Simulation summary

DFT-PBE run on MgB2ZrO6 (R-3), -2.25% biaxial strain in the (0001) plane finished: hole conductivity effective mass (directional harmonic mean) = 2.387 m₀, E_strained − E_unstrained = 10.46 meV atom⁻¹, mean in-plane stress σ∥ (positive = tensile) = -7.427 GPa
HSE06@PBE run on CuAu-ordered In0.5Ga0.5P (P-4m2), +3% biaxial strain in the (001) plane finished: calculated VBM–CBM gap = 1.20 eV; vs expt.: unstrained In0.5Ga0.5P (phase not stated): band gap = 1.8 eV
DFT-PBEsol run on PbSnNb2O6 (P4/mmm), +2.4% biaxial strain in the (100) plane finished: electronic DOS in a window of about ±0.2 eV centered on the Fermi energy = 0.431 states/eV per atom, mean in-plane stress σ∥ (positive = tensile) = 8.354 GPa
DFT-PBEsol run on Co3Al (P-3m1), -3% uniaxial strain along [11-20] finished: net spin moment = 0.00 Bohr magnetons per atom
HSE03 run on ordered W0.5Mo0.5S2, nanosheet, +3% uniaxial strain in its plane, at right angles to a shortest lattice vector finished: calculated VBM–CBM gap = 2.03 eV
optB88-vdW run on ordered Si0.5Ge0.5 (P3m1) finished: bulk modulus B0 = 71 GPa
DFT (r2SCAN) run on B3P2As (Imm2) finished: cell parameter a = 3.263 Å, lattice constant b = 9.788 Å, unit-cell edge length c = 4.617 Å, density = 3.813 g/cm³, average nearest-neighbor distance = 1.973 Å
r²SCAN+rVV10 run on Pt2S2SeTe (P3m1) (remark: doubtful) finished: electronic DOS in a window of about ±0.4 eV centered on the Fermi energy = 0.549 states/eV per atom
DFT-PBE run on HfNbN2 (P-6m2) finished: mean atomic volume = 11.2 Å3/atom
DFT-PBE run on Cu6SnGa (Pmm2) finished: electronic DOS in a window of about ±0.2 eV centered on the Fermi energy = 0.280 states/eV per atom
DFT-PBEsol run on ordered Si0.5Ge2.5N4 (Pm), +1.5% uniaxial strain along [001], other dimensions held finished: lowest q = 0 optical phonon frequency ν_opt (minus sign if imaginary) = 110.6 cm^-1
HSE06@PBE run on WS2, nanosheet finished: ionization energy = 5.91 eV
hybrid DFT (HSE06) run on MgZn3Te4 (Amm2), +1.5% biaxial strain in the (001) plane finished: calculated VBM–CBM gap = 2.04 eV; vs expt.: unstrained MgZn3Te4 (alloy, F-43m): band gap = 2.4 eV (UV-vis-NIR transmittance)
SevenNet-0 (machine-learned potential) run on Pb2Pd3Ge (R-3m) (remark: without LO-TO splitting) finished: ω_max(Γ) = 174 cm^-1
DFT (LDA) run on AgTe (F-43m) finished: electronic DOS in a window of about ±0.2 eV centered on the Fermi energy = 0.753 states/eV per atom, ⟨vF⟩ = 6.340 10⁵ m/s
DFT-PBEsol run on wurtzite GaN, +3.6% biaxial strain in the (11-20) plane, other dimensions held finished: E_strained − E_unstrained = 38.31 meV atom⁻¹, mean in-plane stress σ∥ (positive = tensile) = 14.09 GPa